Computed values

| formula | symmetry | case | functional | remark | result | experimental value |
|---|---|---|---|---|---|---|
| MgCu2In2S5 | Cm | (010) plane strained biaxially by +4.5%, remaining dimensions unchanged | r2SCAN | without LO-TO splitting | highest optical phonon frequency at Γ 332 cm-1 | - |
| Fe8Co2GaSn | I4/mmm | - | TM | - | net magnetic moment μ 1.89 μB per atom | - |
| GaCl2I | C2/m | under an applied pressure of 6 GPa | HSE06+D3 | - | cell volume per atom 25.8 Å³/atom | - |
| Mg2Zn5S7 | R3m | - | CAM-B3LYP | - | calculated lowest direct band-gap energy E_dir 6.262 eV | - |
| orthorhombic perovskite KNbO3 | - | - | PBEsol | - | calculated band-gap energy 1.96 eV | - |
| BaSrBiSbO6 | Cm | - | MS1 | - | calculated lowest direct band-gap energy E_dir 2.842 eV | - |
| SrIn2Ag3 | P6/mmm | - | optB88-vdW | doubtful: it includes the strain energy of another functional's geometry | formation energy from the elements -0.21 eV/atom | - |
| Y2InN | P63/mmc | - | r2SCAN | - | electron-phonon resistivity at 300 K 50.8 uOhm cm | - |
| Cu2InGaS4 | I-4 | - | r2SCAN | - | cell volume per atom 19.9 Å³/atom | - |
| SrMg6InGa | P4mm | - | PET-OMat-S (machine-learned potential) | - | G_H 16.61 GPa; polycrystalline Young's modulus (Hill) 43.02 GPa; highest phonon frequency at q = 0 for the cell used in the calculation 239.2 cm-1; mixing energy relative to SrMg6Ga2 and SrMg6In2 in the P4/mmm structure 3.537 meV per atom; Poisson's ratio (Voigt–Reuss–Hill average) 0.295; longitudinal sound speed in the polycrystalline material 4.304 km s⁻¹ | - |
| Sr4Pt | P2/m | - | PET-OMat-S (machine-learned potential) | - | cell volume per atom 46.2 Å³/atom | - |
| Ba2Bi2O2S3 | C2/m | - | PBEsol | - | cell volume per atom 24.0 Å³/atom | - |
| TiSnSe4 | P-3m1 | - | HSE06+D3(BJ) | - | cell volume per atom 22.6 Å³/atom | - |
| ZnIn2SnN4 | I-4 | +6.75% [100]/[001] shear strain | N12 | - | strain energy 19.01 meV per atom; shear stress τ 6.287 GPa | - |
| Ca4PCl5 | C2/m | - | optB88-vdW | doubtful: it includes the strain energy of another functional's geometry | formation energy from the elements -2.39 eV/atom | - |
| Mg2ZnO3 | P3m1 | under an applied pressure of 12 GPa | rigid-ion Morse (force field) | - | cell volume per atom 10.4 Å³/atom | - |
| Ga2Al2BP5 | R3m | - | r2SCAN | - | formation energy from the elements -0.44 eV/atom | - |
| ZrSHCl | R3m | uniaxially strained by +2.4% along [1-100], zero transverse strain | LDA | - | calculated lowest direct band-gap energy E_dir 2.048 eV | - |
| Sn3As2SeS5 | P1 | +1% equibiaxial strain in (010) | LDA | - | calculated band-gap energy 0.00 eV | - |
| Pb2Hg3Te5 | I-4m2 | - | HSE06 | - | calculated lowest direct band-gap energy E_dir 1.062 eV | - |
| LiRuBr6 | R-3 | - | SevenNet-l3i5 (machine-learned potential) | not the ground state; without LO-TO splitting | highest optical phonon frequency at Γ 203 cm-1 | - |
| Sc2ZrPt3 | Immm | - | PBEsol | - | wavenumber of the lowest-lying optical phonon at the Brillouin zone centre (negative if imaginary) 66.26 cm-1 | - |
| TiMo3B4 | Pmm2 | - | HSE06 | - | formation energy from the elements -0.73 eV/atom | - |
| Y2LuGaN | P4/mmm | in the Y2ScGaN lattice | r2SCAN | - | mean nearest-neighbor separation 2.475 Å; average distance from the Lu site to its 2 nearest neighbors 2.204 Å | - |
| BaMnGe | P4/nmm | at 3 GPa | PBEsol | - | average DOS within approximately ±0.2 eV of the Fermi level 0.863 states/eV per atom; spin polarization near the Fermi level -28.16 %; maximum local spin moment 2.321 μB | BaMnGe (P4/nmm) at ambient pressure: ordered moment 3.7 μB (powder, for Mn, neutron diffraction) |
| Sc2AsPS8 | P1 | - | rVV10 | - | cell volume per atom 22.7 Å³/atom | - |
| MgVGe | P4/nmm | under an applied pressure of 2 GPa | r2SCAN | - | ΔV/V -1.934 % | - |
| CdTe | P63/mmc | - | PBEsol | - | average DOS within approximately ±0.2 eV of the Fermi level 0.245 states/eV per atom; average Fermi velocity 4.881 10⁵ m/s; G_H 11.24 GPa; polycrystalline Young's modulus (Hill) 31.60 GPa; elastic tensor component C11 68.90 GPa; elastic tensor component C12 49.11 GPa | CdTe (F-43m): shear modulus 13.9 GPa (polycrystal); CdTe (phase not stated): Young's modulus 35.9 GPa (polycrystal, 77 K, hot-pressed Irtran) |
| ordered Al0.6In0.4P0.8Sb0.2 | P1 | - | HSE06 | - | average bond length from Al to its 4 closest atoms 2.445 Å | - |
| Ti2Ir3Al | P4/mmm | - | MS-PBEl | - | cell volume per atom 14.4 Å³/atom | - |
| Nb2MoZn | P4/mmm | -0.75% uniaxial strain along [110] | PBEsol+SOC | - | average DOS within approximately ±0.2 eV of the Fermi level 0.505 states/eV per atom | - |
| γ-CuI | F-43m | - | PBEsol | - | calculated band-gap energy 1.19 eV | band gap 3.1 eV (approximate value) |